{"formula": "orthorhombic NbC (niobium carbide)", "sg": "Immm", "xc": "PBEsol", "remark": "doubtful: the cell isn't fully relaxed", "density of states within about 0.4 eV of the Fermi level [states/eV per atom]": 0.361, "shear modulus (Hill average) [GPa]": 210.3, "Young's modulus (Hill average) [GPa]": 517.9, "Poisson's ratio (Hill average)": 0.232, "longitudinal speed of sound in a polycrystal [km/s]": 8.724, "transverse speed of sound in a polycrystal [km/s]": 5.157, "measured": "NbC (Fm-3m): shear modulus = 182 GPa, Young's modulus = 580 GPa, Poisson's ratio = 0.229"}
{"formula": "CuNCO", "sg": "P21/m", "case": "-0.75% biaxial strain in the (001) plane", "xc": "evGW@r2SCAN", "calculated smallest direct gap [eV]": 5.438}
{"formula": "Ga3S4", "sg": "C2/m", "xc": "r²SCAN", "remark": "doubtful", "β of the conventional cell [°]": 112.6}
{"formula": "monoclinic Zr₂Nb₂Ge₃ (zirconium niobium germanide)", "sg": "C2/m", "xc": "SG4", "density of states within about 0.2 eV of the Fermi level [states/eV per atom]": 0.435}
{"formula": "rhombohedral NaLu₂NbO₆ (sodium lutetium niobium oxide)", "sg": "R3", "case": "ordered R3 structure with 100% unlike-atom pairs", "xc": "HSE06", "lattice constant a [Å]": 5.566, "lattice constant c [Å]": 14.89, "density [g/cm³]": 7.006, "mean distance to the nearest neighbour [Å]": 2.060}
{"formula": "monoclinic TiPt₃S₃Te₄Se", "sg": "Cm", "case": "+0.8% biaxial strain parallel to (100)", "xc": "rev-vdW-DF2", "density of states within about 0.4 eV of the Fermi level [states/eV per atom]": 0.324, "energy relative to the unstrained cell [meV/atom]": 1.095, "mean in-plane stress, positive in tension [GPa]": 0.939}
{"formula": "Chevrel-phase Mo₃Te₄", "xc": "WC", "remark": "doubtful: it includes the strain energy of another functional's geometry", "energy of formation [eV per atom]": -0.3}
{"formula": "rhombohedral S", "sg": "R3̄", "case": "at 4 GPa", "xc": "HSE06+D3", "volume [Å³ per atom]": 20, "measured": "S (R-3) at ambient pressure: volume = 23.56 Å³/atom (183 K, diffraction)"}
{"formula": "monoclinic SnZnO₂ (tin zinc oxide)", "sg": "P2₁/m", "xc": "MACE-MPA-0+D3(BJ) (machine-learned potential)", "volume [Å³ per atom]": 14}
{"formula": "V3SiO", "sg": "Cmcm", "xc": "PBEsol", "density of states within about 0.2 eV of the Fermi level [states/eV per atom]": 0.657}
{"formula": "rhombohedral VP₂S₆", "sg": "R3", "xc": "SOGGA11", "calculated band gap [eV]": 0.0}
{"formula": "Ti3VN4", "sg": "Cmmm", "case": "-2.25% biaxial strain in the (001) plane", "xc": "PET-OMAD-S (machine-learned potential)", "energy relative to the unstrained cell [meV/atom]": 15.01, "mean in-plane stress, positive in tension [GPa]": -12.10}
{"formula": "wurtzite-derived Mg₂PN₃", "case": "+2.4% biaxial strain parallel to (100)", "xc": "HSE06+BSE", "binding energy of the lowest direct exciton [eV]": 0.596, "energy of the lowest bright exciton [eV]": 5.143, "refractive index at 589 nm with excitons": 2.133}
{"formula": "rhombohedral LaInS₂ (lanthanum indium sulfide)", "sg": "R3̄m", "xc": "r2SCANh", "calculated smallest direct gap [eV]": 2.869}
{"formula": "orthorhombic La₃Rh₂ZnGa₂ intermetallic", "sg": "Amm2", "xc": "HSE06", "density of states within about 0.4 eV of the Fermi level [states/eV per atom]": 0.594}
{"formula": "hexagonal Hf₄InC₂Bi", "sg": "P6̄m2", "xc": "r2SCAN+rVV10", "reflectance at 589 nm [%]": 48.53, "refractive index at 589 nm": 2.740, "extinction coefficient at 589 nm": 2.703, "refractive index at 193 nm": 1.702, "extinction coefficient at 193 nm": 2.216}
{"formula": "hexagonal RuSe₂ (ruthenium selenide)", "sg": "P6₃/mmc", "xc": "r2SCAN+D3(BJ)", "volume [Å³ per atom]": 20, "measured": "RuSe2 (Pa-3): volume = 17.42 Å³/atom (diffraction)"}
{"formula": "tetragonal La₂ScO₂ (lanthanum scandium oxide)", "sg": "I4/mmm", "xc": "MACE-MPA-0 (machine-learned potential)", "remark": "doubtful: it relaxed to a cell whose proportions differ from the given one's by over 8%", "shear modulus (Hill average) [GPa]": 12.55, "Young's modulus (Hill average) [GPa]": 33.73, "elastic constant C11 [GPa]": 73.71, "elastic constant C12 [GPa]": 24.10, "elastic constant C13 [GPa]": 21.71, "elastic constant C33 [GPa]": 48.45}
{"formula": "tetragonal Au₃Mg intermetallic", "sg": "I4/mmm", "xc": "HSE06", "elastic Debye temperature [K]": 190.3}
{"formula": "Ni7PdAl4", "sg": "Pm", "xc": "PBEsol", "density of states within about 0.4 eV of the Fermi level [states/eV per atom]": 0.592}
{"formula": "hexagonal Hf₃C₂Sb", "sg": "P6₃/mmc", "case": "-1.5% biaxial strain parallel to (0001)", "xc": "BEEF-vdW", "volume [Å³ per atom]": 15}
{"formula": "hexagonal V₂MoTiN₄ (vanadium molybdenum titanium nitride)", "sg": "P6̄m2", "case": "in the V₂MoCrN₄ lattice", "xc": "MACE-MPA-0 (machine-learned potential)", "shear modulus (Hill average) [GPa]": 182.4, "Young's modulus (Hill average) [GPa]": 478.8, "elastic constant C11 [GPa]": 632.7, "elastic constant C12 [GPa]": 277.3, "elastic constant C13 [GPa]": 310.6, "elastic constant C33 [GPa]": 794.3}
{"formula": "CrNi3", "sg": "P63/mmc", "xc": "MEAM (force field)", "remark": "not the ground state", "bulk modulus [GPa]": 187}
{"formula": "tetragonal MgV₄Co₅ intermetallic", "sg": "P4/mmm", "xc": "PBEsol", "remark": "doubtful", "density of states within about 0.2 eV of the Fermi level [states/eV per atom]": 0.998, "largest spin moment on one atom [μB]": 1.221}
{"formula": "hexagonal GeSb₄Te₇", "case": "+4.5% [112̄0]/[11̄00] shear strain", "xc": "r2SCAN+rVV10", "mean distance to the nearest neighbour [Å]": 2.985, "shortest distance from Sb to its first shell of neighbours [Å]": 2.971, "longest distance from Sb to its first shell of neighbours [Å]": 3.184}
{"formula": "L10 CoPt", "case": "+1.5% biaxial strain parallel to (001)", "xc": "PBEsol", "strain normal to the (001) plane [%]": -1.623}
{"formula": "monoclinic Zn₂SSe", "sg": "Cm", "case": "uniaxially strained by +1% along [100], zero transverse strain", "xc": "MS2", "hole mass (harmonic mean over directions) [m_e]": 0.409}
{"formula": "trigonal VSn₄Se₁₀ (vanadium tin selenide)", "sg": "P3̄m1", "xc": "HSEsol", "largest spin moment on one atom [μB]": 1.982}
{"formula": "monoclinic Sc₆AsP₂Sb₃", "sg": "C2/m", "case": "-1.5% biaxial strain parallel to (010)", "xc": "PBEsol", "density of states within about 0.4 eV of the Fermi level [states/eV per atom]": 0.263, "energy relative to the unstrained cell [meV/atom]": 4.651, "mean in-plane stress, positive in tension [GPa]": -2.427}
{"formula": "SnGeS₄", "case": "sheet", "xc": "r²SCAN", "electron affinity [eV]": 5.5}
{"formula": "monoclinic FePtSb₆ (iron platinum antimonide)", "sg": "C2/m", "xc": "r²SCAN", "lattice constant a [Å]": 13.05, "lattice constant b [Å]": 9.223, "lattice constant c [Å]": 9.241, "density [g/cm³]": 8.272, "mean distance to the nearest neighbour [Å]": 2.552, "β of the conventional cell [°]": 134.9}
{"formula": "triclinic SrAs₂Se₃S", "sg": "P1", "case": "ordered P1 structure with 59% unlike-atom pairs", "xc": "r²SCAN", "lattice constant a [Å]": 5.904, "lattice constant b [Å]": 6.083, "lattice constant c [Å]": 6.181, "density [g/cm³]": 4.117, "mean distance to the nearest neighbour [Å]": 2.437}